First-principles data

ScTaCoSi2 (space group C2/m) by PET-OMat-S (machine-learned potential) -> volume 14.9 Å³ per atom
Ti3TaCo4 (space group R-3m) by PBEsol -> volume 12.9 Å³ per atom
In3AsSb2 (space group P-3m1), under uniaxial strain of -0.8% in the [0001] direction by HSE06 -> theoretical VBM–CBM gap 0.00 eV
SiH4 (monosilane) (space group I-43m), -2.4% biaxial (111) strain at constant perpendicular cell length by MACE-MPA-0+D3(BJ) (machine-learned potential) -> total energy per atom referenced to zero strain 1.150 meV per atom, direction-averaged in-plane stress σ_ip (positive for tension) -0.680 GPa
Cu2GeS3 (copper germanium sulfide) (space group Imm2), +1.5% biaxial strain parallel to (001) by r2SCAN -> volume 18.5 Å³ per atom
GeSi5 (space group P-3m1), under uniaxial strain of +2% in the [0001] direction by r2SCAN -> mean lateral strain ε_lat -0.298 %
NiCl3 (space group R-3) by vdW-DF2 -> total magnetic moment per atom 0.25 μB/atom
Ni7Ir (space group P4/mmm) by PBEsol -> volume 11.0 Å³ per atom
Zr2Pt2Se5Te3 (space group P3m1), -1.2% biaxial strain parallel to (0001) by TASK -> theoretical VBM–CBM gap 0.00 eV
FeRuAg2O8 (space group I-4) by r2SCAN -> volume 12.2 Å³ per atom
RaMoF6 (space group R-3m), +2% biaxial (11-20) strain at constant perpendicular cell length by mBEEF -> highest spin moment of any atom 1.739 Bohr magnetons
In6AlP3As4 (space group R3m), P = 1 GPa by r2SCAN -> N(E) within ~0.4 eV of E_F 0.399 states/eV per atom
C22H8S6 (space group P-1), at 1 GPa by r2SCAN+rVV10 (remark: doubtful) -> electron effective mass m* 7.80 mₑ
SrCaGeO4 (space group Cmcm) by HSE06 -> theoretical VBM–CBM gap 4.72 eV
CrPd2O6 (space group C2/m), moments aligned ferromagnetically by rev-vdW-DF2 -> volume 11.4 Å³ per atom
C7H3ClN2O2 (space group P-1), at 3 GPa by r2SCAN+D3(BJ)-ATM (remark: doubtful) -> electron effective mass m* 5.42 mₑ
NbMnNi2 (space group I4/mmm) by OFR2 (remark: doubtful: it includes the strain energy of another functional's geometry) -> heat of formation -0.18 eV per atom
rutile tantalum dioxide, -1.2% biaxial strain parallel to (110) by TPSS -> theoretical VBM–CBM gap 0.00 eV [observed: TaO2 (P42/mnm): band gap 0.3 eV (film, spectroscopic ellipsometry)]
AlNbO4 (aluminium niobate) (space group P2_12_12), +1% biaxial strain parallel to (100) by PBEsol -> volume 10.2 Å³ per atom
Ru2Al3 (space group I4/mmm) by PBEsol -> volume 13.5 Å³ per atom
SrPdO3 (space group P6_3/mmc) by M11 -> theoretical minimum direct band gap 8.629 eV
WMoCo3Al3 (space group Pmm2) by SevenNet-0 (machine-learned potential) -> minimum optical phonon frequency ω_min at the Γ point (imaginary modes negative) -26.71 cm⁻¹
YCo2In (space group P6_3/mmc) by r2SCAN -> crystallographic density D_x 7.420 g cm⁻³, average nearest-neighbor distance ⟨d_NN⟩ 2.598 Å, unit-cell edge length a 4.520 Å, c-axis lattice parameter 8.134 Å, ⟨d_NN⟩ (Co site, 11-fold coordination) 2.855 Å
YRu2Zn3 (space group P6/mmm) by PET-OMAD-S (machine-learned potential) -> elastic constant C44 71.30 GPa, Hill-averaged Poisson ratio 0.330, v_L (polycrystal) 4.957 km s⁻¹, polycrystalline transverse sound velocity 2.497 km s⁻¹, θ_D from elastic constants 330.6 K